First-principles data

We ran DFT (PBE) on orthorhombic Ga$_{2}$InP$_{3}$ (Cmc2$_{1}$, #36) (+2% uniaxial strain along [100], other dimensions held) and found that its hole eff. mass (directional harmonic avg.) is 0.192 mₑ, its strain energy per atom is 3.322 meV per atom and its uniaxial stress (tension positive) is 2.440 GPa.

Experimentally, HfO2 (monoclinic, P21/c) at ambient pressure has a smallest direct gap of 5.61 eV (powder, 300 K, diffuse reflectance). When anatase hafnium(IV) oxide (I4$_{1}$/amd, #141) (at 9 GPa) is calculated with HSE06@PBE, the theoretical lowest direct band-gap energy E$_{dir}$ is 6.597 eV.

We ran DFT (PBE) on rhombohedral Mn$_{2}$NH (R-3m, #166) and found that its density of states within about 0.2 eV of the Fermi energy is 0.473 states/eV per atom, its mean carrier speed at the Fermi energy is 3.004 10⁵ m/s, its DOS spin polarization near E$_{F}$ is -16.93 % and its highest spin magnetic moment among all atomic sites is 1.882 Bohr magnetons.

We ran DFT (r2SCAN) on GeHf3C3Sn (P3m1) (remark: doubtful: it includes the strain energy of another functional's geometry) and found that its ΔH$_{f}$ is 0.01 eV per atom.

When Y2HfGeO7 (Cm) (-0.8% uniaxial strain along [010]) is calculated with DFT (PBEsol), the a-axis length is 6.870 Å, the cell parameter along the b axis is 9.185 Å, the lattice parameter c is 5.280 Å, the D$_{calc}$ is 5.491 g/cm³, the mean NN distance is 1.907 Å and the shortest bond length from Ge to its first coordination sphere is 1.749 Å.

We ran r²SCAN+rVV10 on Sc2O2Se (I4/mmm) and found that its volume per atom is 14.7 A^3/atom.

When TiNb4VN6 (Pmm2) (at 8 GPa) is calculated with DFT (PBEsol), the volume per atom is 9.8 A^3/atom.

When rhombohedral AlRuBi$_{2}$O$_{6}$ (R-3, #148) is calculated with PET-OMat-S (machine-learned potential), the Hill-averaged shear modulus G$_{H}$ is 60.38 GPa, the isotropic Young's modulus in the Voigt–Reuss–Hill (VRH) scheme is 157.0 GPa, the Poisson's ratio ν$_{H}$ in the Hill approximation is 0.300, the longitudinal sound velocity v$_{l}$ (polycrystalline) is 4.865 km/s, the transverse acoustic velocity v$_{T}$ in polycrystalline form is 2.599 km/s and the θ$_{D}$ from the mean sound velocity is 378.3 K.

When chalcopyrite magnesium silicon diphosphide (+1.5% biaxial strain in the (001) plane) is calculated with DFT (PBE) (remark: doubtful), the static dielectric constant ε$_{0}$ is 11.4.

In experiments on BP (F-43m), the bulk modulus is 173 GPa. When wurtzite boron monophosphide is calculated with PET-OMat-S (machine-learned potential), the bulk modulus K is 157 GPa.

When tetragonal Zr$_{2}$BiNaO$_{6}$ (P4mm, #99) (on the lattice of NaBiTi2O6) is calculated with hybrid DFT (HSE06), the theoretical lowest direct band-gap energy E$_{dir}$ is 4.350 eV.

When tetragonal InScN$_{2}$ (P4/mmm, #123) is calculated with DFT (LDA), the Hill-averaged shear modulus G$_{H}$ is 128.8 GPa, the isotropic Young's modulus in the Voigt–Reuss–Hill (VRH) scheme is 320.9 GPa, the C11 is 408.9 GPa, the C12 is 95.70 GPa and the C13 is 136.3 GPa.

When cubic Pt$_{3}$PdTi$_{4}$Si$_{4}$ (P-43m, #215) is calculated with DFT (PBEsol), the Hill-averaged shear modulus G$_{H}$ is 71.21 GPa, the isotropic Young's modulus in the Voigt–Reuss–Hill (VRH) scheme is 188.1 GPa, the C11 is 237.8 GPa, the C12 is 143.4 GPa and the C44 is 93.81 GPa.

As measured, CaSe (Fm-3m) has a highest zone-centre phonon of 168 cm⁻¹ (single crystal, infrared reflection). When NaCl-type calcium monoselenide is calculated with MACE-MPA-0 (machine-learned potential) (remark: without LO-TO splitting), the ω$_{max}$(Γ) is 157 cm⁻¹.

When β-lithium aluminium oxide (on the lattice of LiGaO2) is calculated with DFT (PBEsol), the theoretical E$_{g}$ is 4.56 eV.

When L12 Pd$_{3}$La (-3% biaxial strain in the (001) plane) is calculated with PET-MAD-S 1.6 (machine-learned potential), the strain energy per atom is 19.75 meV per atom and the average in-plane stress (tensile positive) is -6.182 GPa.

We ran HSE06@PBE on CdZnTe2 (P3m1) and found that its theoretical E$_{g}$ is 1.35 eV.

We ran PET-OMAD-S (machine-learned potential) on tetragonal In$_{4}$Cu (I4/mmm, #139) (+3% uniaxial strain along [100]) and found that its strain energy per atom is 1.695 meV per atom and its uniaxial stress (tension positive) is 0.756 GPa.

We ran MACE-MPA-0 (machine-learned potential) on tetragonal Ti$_{2}$CaSrO$_{6}$ (I-42m, #121) (+1.5% shear strain between [100] and [001]) and found that its min. optical phonon freq. at Γ (imag. as negative) is -56.07 cm⁻¹.

We ran optB88-vdW on a 2D slab of In$_{2}$Sb$_{2}$STe$_{5}$ and found that its theoretical lowest direct band-gap energy E$_{dir}$ is 0.579 eV.

When hexagonal ScAuO$_{2}$ (P6$_{3}$/mmc, #194) (-1.5% biaxial strain in the (0001) plane) is calculated with revPBE, the theoretical lowest direct band-gap energy E$_{dir}$ is 2.291 eV.

When PbSrHfSnO6 (Pmmm) is calculated with SCAN (remark: doubtful), the m$_{e}$* is 0.53 mₑ.

We ran PBE0 on Al2NP (P-4m2) (Pm order with 67% unlike pairs) and found that its theoretical E$_{g}$ is 0.68 eV.

We ran PBE+D3(BJ) on trigonal Sn$_{4}$VS$_{9}$Se (P3m1, #156) (-1.2% biaxial strain in the (0001) plane) and found that its net magnetization is 0.07 μB/atom.

We ran DFT (r2SCAN) on hexagonal SnGaFe$_{6}$ (P-6m2, #187) (spins alternating (0001) planes) and found that its density of states within about 0.2 eV of the Fermi energy is 0.874 states/eV per atom, its DOS spin polarization near E$_{F}$ is -9.47 % and its highest spin magnetic moment among all atomic sites is 2.558 Bohr magnetons.

We ran PBE+D3(BJ) on SeS2 (C2) (at 4 GPa) and found that its largest Se–ligand distance in the first coordination shell is 2.446 Å and its ΔV/V$_{0}$ is -15.79 %.

When rhombohedral Bi$_{2}$SnZn (R3m, #160) is calculated with DFT (PBE), the volume per atom is 36.4 A^3/atom.

We ran DFT (PBEsol) on NiAs-type nickel bismuthide (+2% uniaxial strain along [0001]) and found that its density of states within about 0.2 eV of the Fermi energy is 0.632 states/eV per atom, its mean carrier speed at the Fermi energy is 6.309 10⁵ m/s, its strain energy per atom is 2.010 meV per atom and its uniaxial stress (tension positive) is 1.641 GPa.

We ran DFT (PBEsol) on monoclinic CuAgZr$_{4}$ (C2/m, #12) (+2.25% uniaxial strain along [010]) and found that its density of states within about 0.2 eV of the Fermi energy is 0.654 states/eV per atom, its strain energy per atom is 3.005 meV per atom and its uniaxial stress (tension positive) is 2.232 GPa.

In experiments on LiCaAlF6 (P-31c), the volume is 11.57 Å³/atom (diffraction). We ran PET-MAD-S 1.6+D3(BJ) (machine-learned potential) on trigonal lithium calcium aluminium fluoride (P-31m, #162) and found that its volume per atom is 11.7 A^3/atom.

When tetragonal Zn$_{2}$SrGe$_{2}$ (I4/mmm, #139) is calculated with MACE-MPA-0 (machine-learned potential), the volume per atom is 20.8 A^3/atom.

When hexagonal Pb$_{2}$RbPBr$_{2}$ (P-6m2, #187) (+1% biaxial strain in the (0001) plane) is calculated with HSE06@PBE, the theoretical lowest direct band-gap energy E$_{dir}$ is 0.512 eV.